When Sm2Mo2O7 (I41/a, #88) is calculated with r²SCAN+U (remark: without LO-TO splitting), the maximum zone-center phonon frequency (no LO-TO splitting) is 715 cm-1. We ran r²SCAN+U on FeSb3(PO4)6 (R3, #146) (remark: without LO-TO splitting) and found that its maximum zone-center phonon frequency (no LO-TO splitting) is 1281 cm-1. When C6H12CaO14P2 (P-1, #2) is calculated with r²SCAN+rVV10 (remark: without LO-TO splitting), the maximum zone-center phonon frequency (no LO-TO splitting) is 3620 cm-1. When BaSrMnWO6 (F-43m) is calculated with r²SCAN+U (remark: has imaginary modes; without LO-TO splitting), the maximum zone-center phonon frequency (no LO-TO splitting) is 837 cm-1. We ran r²SCAN+U on KFe3(SeO4)2(OH)6 (R-3m, #166) (remark: without LO-TO splitting) and found that its maximum zone-center phonon frequency (no LO-TO splitting) is 3581 cm-1. We ran DFT-r2SCAN on bismuth sulphate (R-3, #148) (remark: has imaginary modes; without LO-TO splitting) and found that its maximum zone-center phonon frequency (no LO-TO splitting) is 1216 cm-1. When ErMoO4F (P21/c, #14) is calculated with DFT-r2SCAN (remark: without LO-TO splitting), the maximum zone-center phonon frequency (no LO-TO splitting) is 997 cm-1. We ran r²SCAN+rVV10 on Cs4SnO4 (P21/c) (remark: without LO-TO splitting) and found that its maximum zone-center phonon frequency (no LO-TO splitting) is 642 cm-1. When Ti6Ir7Al16 (Fm-3m, #225) is calculated with DFT-r2SCAN (remark: has imaginary modes; without LO-TO splitting), the maximum zone-center phonon frequency (no LO-TO splitting) is 413 cm-1. When KLiSe (P4/nmm, #129) is calculated with DFT-r2SCAN (remark: without LO-TO splitting), the maximum zone-center phonon frequency (no LO-TO splitting) is 372 cm-1. When BaZn2(BO3)2 (P-1, #2) is calculated with DFT-r2SCAN (remark: without LO-TO splitting), the maximum zone-center phonon frequency (no LO-TO splitting) is 1299 cm-1. When InRh5S8 (F-43m, #216) is calculated with PBEsol+U (remark: without LO-TO splitting), the maximum zone-center phonon frequency (no LO-TO splitting) is 400 cm-1. We ran DFT-r2SCAN on Lu2Ta2O7 (Fd-3m) (remark: has imaginary modes; without LO-TO splitting) and found that its maximum zone-center phonon frequency (no LO-TO splitting) is 724 cm-1. When CaTi2O4 (Cmcm, #63) is calculated with PBEsol+U (remark: without LO-TO splitting), the maximum zone-center phonon frequency (no LO-TO splitting) is 710 cm-1. When C18H14CuN8 (P-1, #2) is calculated with r²SCAN+rVV10 (remark: without LO-TO splitting), the maximum zone-center phonon frequency (no LO-TO splitting) is 3240 cm-1. When Ca4N2S (Cmcm, #63) is calculated with DFT-r2SCAN (remark: without LO-TO splitting), the maximum zone-center phonon frequency (no LO-TO splitting) is 522 cm-1. We ran DFT-r2SCAN on TiNbSbO6 (P-1, #2) (remark: without LO-TO splitting) and found that its maximum zone-center phonon frequency (no LO-TO splitting) is 882 cm-1. We ran r²SCAN+rVV10 on Cu2GaAlTe4 (I-42m, #121) (remark: without LO-TO splitting) and found that its maximum zone-center phonon frequency (no LO-TO splitting) is 326 cm-1. We ran r²SCAN+rVV10 on C6H4CdN4S2 (P21/m, #11) (remark: without LO-TO splitting) and found that its maximum zone-center phonon frequency (no LO-TO splitting) is 3192 cm-1. When CuFeV2O7 (C2, #5) is calculated with r²SCAN+U (remark: without LO-TO splitting), the maximum zone-center phonon frequency (no LO-TO splitting) is 894 cm-1. We ran DFT-r2SCAN on MgInGaF6 (P312, #149) (remark: without LO-TO splitting) and found that its maximum zone-center phonon frequency (no LO-TO splitting) is 519 cm-1. We ran DFT-r2SCAN on 12R-Ba4ZrRu3O12 (remark: without LO-TO splitting) and found that its maximum zone-center phonon frequency (no LO-TO splitting) is 800 cm-1. We ran DFT-r2SCAN on KGa(SeO3)2 (Pnma) (remark: without LO-TO splitting) and found that its maximum zone-center phonon frequency (no LO-TO splitting) is 848 cm-1. We ran DFT-r2SCAN on Ca3SbBO3 (P63/mmc, #194) (remark: without LO-TO splitting) and found that its maximum zone-center phonon frequency (no LO-TO splitting) is 1274 cm-1. We ran r²SCAN+U on CaInMoF6 (P-31c) (remark: without LO-TO splitting) and found that its maximum zone-center phonon frequency (no LO-TO splitting) is 493 cm-1. We ran r²SCAN+U on ludwigite-type Ni2GaO2(BO3) (remark: without LO-TO splitting) and found that its maximum zone-center phonon frequency (no LO-TO splitting) is 1359 cm-1. When Ca2Ti7O16 (R-3) is calculated with DFT-r2SCAN (remark: without LO-TO splitting), the maximum zone-center phonon frequency (no LO-TO splitting) is 808 cm-1. We ran DFT-r2SCAN on BaS4O13 (C2/c, #15) (remark: without LO-TO splitting) and found that its maximum zone-center phonon frequency (no LO-TO splitting) is 1408 cm-1. When TmCuSn (P63/mmc) is calculated with DFT-r2SCAN (remark: has imaginary modes; without LO-TO splitting), the maximum zone-center phonon frequency (no LO-TO splitting) is 214 cm-1. When Bi4Te3Se3 (Cm, #8) is calculated with r²SCAN+rVV10 (remark: without LO-TO splitting), the maximum zone-center phonon frequency (no LO-TO splitting) is 164 cm-1. In experiments on Bi2Se1.5Te1.5 (alloy, rhombohedral tetradymite, mixed Se/Te outer layers, R-3m), the highest zone-centre phonon is 160.6 cm⁻¹ (Raman spectroscopy). We ran DFT-r2SCAN on magnesium monosulfide (F-43m, #216) (remark: without LO-TO splitting) and found that its maximum zone-center phonon frequency (no LO-TO splitting) is 336 cm-1. In the lab, MgS (Fm-3m) shows a highest zone-centre phonon of 240 cm⁻¹ (infrared spectroscopy). When Fe3Al2Si4 (Cmcm, #63) is calculated with DFT-r2SCAN (remark: without LO-TO splitting), the maximum zone-center phonon frequency (no LO-TO splitting) is 481 cm-1.